According to PBE, monoclinic Na2CO3 (+1% biaxial strain in the (010) plane) has a length of lattice vector a of 9.048 angstrom, a length of lattice vector b of 5.312 angstrom, a c-axis length of 6.205 angstrom, a mass per unit volume of 2.415 g/cc, an average nearest-neighbor distance ⟨dNN⟩ of 1.696 angstrom and a shortest C nearest-neighbour distance of 1.302 angstrom. In the lab, Na2CO3 (C2/m) shows a = 8.92, b = 5.245, c = 6.05 Å (single crystal, 295 K, single-crystal X-ray diffraction, on the paper's own axes). In the lab, unstrained Na2CO3 (C2/m) shows a density of 2.532 g/cm³ (at STP).

According to PBEsol, trigonal V2Nb4C3N3 (P3m1) (+1% biaxial strain in the (11-20) plane) has an electronic density of states near the Fermi level (within about 0.4 eV) of 0.518 states/eV per atom, an elastic strain energy of 3.496 meV/atom and an average in-plane stress (tensile positive) of 5.324 GPa.

At the PET-MAD-S 1.6 (machine-learned potential) level, AgGaSeTe (P3m1) shows a lowest ω_opt(Γ) (< 0 if imaginary) of 34.62 1/cm.

At the PBEsol level, PbZrO3 (Amm2) (+1.5% uniaxial strain along [010]) shows a volume per atom of 14.5 Å³ per atom. Experimentally, unstrained PbZrO3 (Amm2) has a volume of 14.36 Å³/atom (diffraction).